silver dimolybdate in P-1, triclinic was studied in r2SCANh, where its theoretical VBM–CBM gap equals 2.94 eV. Experimentally, it has a band gap of 2.63 eV (diffuse reflectance).